First-principles data

InGaTe2 (space group P-6m2) by LDA => cell volume per atom 31.0 A^3/atom
LuO$_{7}$ScSi$_{2}$ (space group #5) by r2SCAN => theoretical direct gap E$_{g}$,dir 5.377 eV
Pd3Fe (space group Pmmn) by MACE-MPA-0 (machine-learned potential) => enthalpy of formation -0.09 eV/atom [expt.: Pd3Fe (Pm-3m): formation enthalpy = -63.99 kJ/mol (high-temperature direct synthesis calorimetry)]
grattarolaite (Fe$_{3}$O$_{7}$P) (space group #160), -2.4% (0001) biaxial strain by mBJ (remark: not the ground state) => total magnetic moment per atom 1.36 μB per atom
LaNaO$_{6}$SrW (space group #216) by revPBE (remark: doubtful) => hole eff. mass (directional harmonic avg.) 2.308 m0
AgHgIn$_{6}$ (space group #187), -1.5% (0001) biaxial strain by PBE => cell volume per atom 25.1 A^3/atom
AsCl$_{2}$Cu$_{3}$P$_{2}$ (space group #42), pressure: 4.5 GPa by PBE => density of states N(E) averaged over approximately E$_{F}$ ± 0.2 eV 0.327 states/eV per atom
CsZnAs3O6 (space group R3) by r2SCAN => cell volume per atom 18.5 A^3/atom